DFT-PBE predicts that Co<sub>6</sub>CuNi<sub>5</sub> (space group P3m1) has a volume of 11.0 Å³ per atom.
DFT-PBE predicts that InGaO3 (space group Cm) (+1.5% biaxial strain in the (100) plane) has a calculated smallest direct gap of 1.018 eV. Experiment gives unstrained InGaO3 (β-Ga2O3 type, C2/m) a band gap of 3.3 eV (approximate).
DFT-PBE gives Se<sub>6</sub>Sn<sub>2</sub>V (space group P-3m1) a density of states within about 0.2 eV of the Fermi level of 0.357 states/eV per atom, a spin polarisation near the Fermi level of 68.72 % and a largest spin moment on one atom of 1.815 μB.
PBE+U predicts that CrF<sub>6</sub>InRb<sub>2</sub> (space group Fm-3m) has a largest spin moment on one atom of 2.950 μB.
DFT-PBEsol gives Pt3LiPd (space group P2/m) a lattice constant a of 4.674 Å, a lattice constant b of 2.718 Å, a lattice constant c of 11.37 Å, a density of 16.25 g/cm³, a mean distance to the nearest neighbour of 2.676 Å and a β of the conventional cell of 98.45 °.
r2SCAN+D3(BJ) predicts that rutile TiO2 (space group P42/mnm) (+1% biaxial strain in the (001) plane, other dimensions held) has an energy relative to the unstrained cell of 3.128 meV/atom and a mean in-plane stress, positive in tension of 4.720 GPa.
MACE-MPA-0 (machine-learned potential) gives MgO<sub>4</sub>Sc<sub>2</sub> (space group Fd-3m) a formation energy of -3.43 eV per atom.
DFT (r2SCAN) gives OPPbY (space group P4/mmm) a calculated band gap of 0.00 eV.
DFT-PBEsol gives Sc2GaAlO6 (space group R3) a bulk modulus of 205 GPa.
MS2 gives H<sub>6</sub>LaO<sub>6</sub>Y (space group P-6) (+1.2% isotropic strain within the (0001) plane) a mean electron effective mass of 0.58 electron masses.
HSE06@PBE gives a 2D sheet of BiInSe<sub>3</sub> (+1.6% in-plane biaxial strain) (remark: doubtful) an ionization potential of 6.55 eV.
DFT (r2SCAN) gives O<sub>2</sub>TeY<sub>2</sub> (space group I4/mmm) a hole mass (harmonic mean over directions) of 0.434 m_e.
DFT (r2SCAN) predicts that CSi (space group Cm) has a shortest distance from Si to another atom of 1.881 Å.
DFT-PBE gives wurtzite MgTe (+1% isotropic strain within the (11-20) plane) an energy relative to the unstrained cell of 1.106 meV/atom and a mean in-plane stress, positive in tension of 0.527 GPa.
Stillinger-Weber (force field) gives 4H-SZn (+0.8% isotropic strain within the (0001) plane) a volume of 19.9 Å³ per atom. In experiments on unstrained SZn (4-layer polytype, P63mc), the volume is 19.81 Å³/atom (diffraction).
MACE-MPA-0 (machine-learned potential) predicts that hcp Re has a volume of 15.2 Å³ per atom. Experiment gives it a volume of 14.71 Å³/atom (diffraction).
r2SCAN+D3(BJ)-ATM gives Ba<sub>4</sub>Bi<sub>3</sub>KO (space group I4/mcm) (in the KBa<sub>4</sub>Sb<sub>3</sub>O lattice) an elastic constant C33 of 53.01 GPa, an elastic constant C44 of 21.36 GPa, a Poisson's ratio (Hill average) of 0.249, a longitudinal speed of sound in a polycrystal of 3.055 km/s, a transverse speed of sound in a polycrystal of 1.766 km/s and an elastic Debye temperature of 176.7 K.
DFT-PBEsol predicts that a 2D sheet of Pt<sub>2</sub>Se<sub>6</sub>Sn (+1% in-plane biaxial strain) has an ionization potential of 5.50 eV.
DFT-PBEsol predicts that ZrTiCo2Si4 (space group Pm) (+2% biaxial strain in the (100) plane) has a volume of 13.6 Å³ per atom.
PBE+SOC gives a sheet of MoReS4 (+0.5% uniaxial strain in its plane, at right angles to a shortest lattice vector) a work function of 4.54 eV.
PET-OMat-S+D3(BJ) (machine-learned potential) predicts that Al4Sb3P (space group P-43m) (-3% biaxial strain in the (001) plane, other dimensions held) (remark: without LO-TO splitting) has a highest zone-center phonon frequency of 411 cm⁻¹.
DFT-PBEsol gives AlKO<sub>6</sub>Ru<sub>2</sub> (space group Imm2) (-1% isotropic strain within the (001) plane) (remark: doubtful: the average over energy may be far from the value at the Fermi level itself, and can even change the other way) a density of states within about 0.2 eV of the Fermi level of 0.639 states/eV per atom.
DFT-PBEsol predicts that N<sub>3</sub>ScY<sub>2</sub> (space group P-3m1) (in the GdY<sub>2</sub>N<sub>3</sub> lattice) has a bulk modulus of 121 GPa.
DFT (r2SCAN) predicts that MnFeCo4Ni2 (space group P3m1) (-1% biaxial strain in the (0001) plane) has a net magnetic moment of 1.74 μB per atom.
r2SCAN+D4 gives hexagonal GaTe a volume of 30.7 Å³ per atom. In the lab, GaTe (C2/m) shows a volume of 29.94 Å³/atom (diffraction).
DFT-PBEsol predicts that Al<sub>2</sub>MnNi<sub>3</sub> (space group P4/mmm) has a density of states within about 0.4 eV of the Fermi level of 0.582 states/eV per atom, a spin polarisation near the Fermi level of -18.41 % and a largest spin moment on one atom of 3.382 μB.
PBE+D3(BJ) gives Al2Ga6Te3Se3S2 (space group Pm) (at 6 GPa) a mean electron effective mass of 0.48 electron masses.
DFT-PBEsol gives cubic O<sub>3</sub>SrV (space group Pm-3m) (-0.5% isotropic strain within the (111) plane) a lattice constant a of 3.803 Å, a density of 5.634 g/cm³, a mean distance to the nearest neighbour of 2.057 Å, a shortest distance from O to its first shell of neighbours of 1.901 Å, a longest distance from O to its first shell of neighbours of 1.901 Å and a strain normal to the (111) plane of 0.333 %. As measured, unstrained O3SrV (Pm-3m) has a = 3.842 Å (diffraction).
DFT-PBE gives BaO<sub>6</sub>Ru<sub>2</sub>Sr (space group Fm-3m) (at 4 GPa) a density of states within about 0.2 eV of the Fermi level of 0.495 states/eV per atom, a spin polarisation near the Fermi level of 3.67 % and a largest spin moment on one atom of 1.157 μB.
DFT-PBEsol predicts that AlGaN<sub>4</sub>Sc<sub>2</sub> (space group P3m1) has a volume of 12.5 Å³ per atom.
PBE+D3(BJ) predicts that Mo<sub>2</sub>S<sub>3</sub>Te (space group Cm) has a hole mass (harmonic mean over directions) of 0.942 m_e.
DFT-PBE gives Fe<sub>6</sub>Ge<sub>3</sub>LuSi<sub>3</sub> (space group P-6m2) a density of states within about 0.4 eV of the Fermi level of 0.813 states/eV per atom, a spin polarisation near the Fermi level of -45.58 % and a largest spin moment on one atom of 1.209 μB.